Computed values

Q: What does GW (G0W0 from r2SCAN) give for BeSiF6 (R-3)?
A: The calculated bandgap energy is 14.3 eV.

Task: estimate the DFT-r2SCAN result for Fe2CuO2F4 (P21/c, monoclinic).
Answer: crystal density 4.72 g/cm^3, formation energy ΔEcp relative to the most competing phases 23 meV/atom and E_coh per atom 4.50 eV per atom

Task: estimate the DFT-HSE06 result for chalcopyrite silver gallium sulfide.
Answer: calculated bandgap energy 2.3 eV
In experiments on it, the band gap is 2.68 eV (chalcopyrite).

Task: estimate the DFT-r2SCAN result for MoCu3O6 (P-1, triclinic).
Answer: cell volume per atom 12 Å³ per atom

Task: estimate the DFT-HSE06 result for PtK2S2 (Immm, orthorhombic).
Answer: magnetic moment per atom 0.0 μ_B/atom

Task: estimate the DFT-r2SCAN result for V2FeAg2KO8 (P-3, trigonal).
Answer: cell volume per atom 13 Å³ per atom

Q: What does r2SCAN+D4 give for Se2S6I2 (P2/c, monoclinic)?
A: The magnetic moment per atom is 0.0 μ_B/atom.

Q: What does r2SCAN+rVV10 give for RuNiK2O6 (Fm-3m, cubic)?
A: The maximum local moment m_max is 1.69 μ_B, the saturation magnetization is 0.00 T and the energy gain of the FM state over the most stable alternative spin configuration is -96 meV per magnetic atom.

Task: estimate the r2SCAN+rVV10 result for Pb3Tl4Se3S2 (R-3m, rhombohedral).
Answer: enthalpy of formation -0.5 eV per atom

Task: estimate the DFT-HSE06 result for IrHf2AgTe4 (Fd-3m, cubic).
Answer: calculated bandgap energy 0.0 eV

Task: estimate the r2SCAN+rVV10 result for Os2Np (Fm-3m, cubic).
Answer: cell volume per atom 19 Å³ per atom
In the lab, Os2Np (Fd-3m) shows a volume of 17.78 Å³/atom (diffraction).

Task: estimate the DFT-r2SCAN result for VSrHO2 (P4/mmm, tetragonal).
Answer: calculated bandgap energy 0.3 eV

Task: estimate the G0W0 from r2SCAN result for CdKBr3 (R-3, rhombohedral).
Answer: calculated difference between the direct and fundamental G0W0 band gaps without excitonic effects 0.06 eV

Q: What does DFT-HSE06 give for ZnMnSe2 (P-4m2)?
A: The calculated Eg (direct) is 2.84 eV.

Task: estimate the a test of r2SCAN's magnetic order (no splitting calculated) result for MnRbAs (P4/nmm, tetragonal).
Answer: mean altermagnetic spin-splitting energy calculated with the HSE06 hybrid functional 0.000 eV

Q: What does r2SCAN+rVV10 give for Be11C4N2 (C2/m, monoclinic)?
A: The cell volume per atom is 7 Å³ per atom.